DFT results

At the r2SCAN level, TaNbN2 [No. 25] (shear strain of +1.5% between the [100] and [001] directions) shows a DOS within ~0.2 eV of E_F of 0.044 states/eV per atom.

According to PBE, B2 NiAl has a DOS within ~0.2 eV of E_F of 0.423 states/eV per atom and an average v_F of 7.277 10⁵ m/s.

At the PBEsol level, NbW3 [No. 65] shows a DOS within ~0.2 eV of E_F of 0.393 states/eV per atom and an average v_F of 7.460 10⁵ m/s.

Experiment gives unstrained SrFeO2 (P4/mmm) an ordered moment of 3.6 μB (for Fe, 10 K, neutron powder diffraction). According to PBEsol, SrFeO2 [No. 123] (keeping the CaFeO2 lattice) has a DOS within ~0.2 eV of E_F of 0.433 states/eV per atom, an average v_F of 3.586 10⁵ m/s, a spin polarization ratio near the Fermi energy of -65.36 % and a largest atomic spin magnetic moment of 2.869 μB.

According to PBE, Nb2CN [Imm2] has a DOS within ~0.2 eV of E_F of 0.522 states/eV per atom and an average v_F of 3.344 10⁵ m/s.

At the r2SCAN level, ScSbGe2Te2 [No. 99] shows a DOS within ~0.2 eV of E_F of 0.459 states/eV per atom.

At the r2SCAN level, Nb4AlN5 [No. 12] ((100) in-plane biaxial strain of -3%, no out-of-plane cell relaxation) shows a DOS within ~0.2 eV of E_F of 0.322 states/eV per atom, a strain energy E_s of 36.40 meV/atom and an average of the two in-plane principal stresses (tension taken as positive) of -20.30 GPa.

At the PBE+D3(BJ) level, LaAsP2 [No. 12] (under biaxial strain of +1.5% in the (010) plane) shows a DOS within ~0.2 eV of E_F of 0.412 states/eV per atom.

At the r2SCAN+SOC level, Hf2NbTiSi4 [No. 6] shows a DOS within ~0.2 eV of E_F of 0.391 states/eV per atom.

At the RPBE level, an isolated sheet of HfSnSe2Te2 (in-plane ε_xx = ε_yy = +3%) shows a DOS within ~0.2 eV of E_F of 0.262 states/eV per atom.

At the optB88-vdW level, Pt2SSe3 [No. 156] (remark: doubtful) shows a DOS within ~0.2 eV of E_F of 0.208 states/eV per atom.

At the r2SCAN level, double perovskite Ba2ZnOsO6 shows a DOS within ~0.2 eV of E_F of 0.460 states/eV per atom, a spin polarization ratio near the Fermi energy of 100 % and a largest atomic spin magnetic moment of 1.381 μB.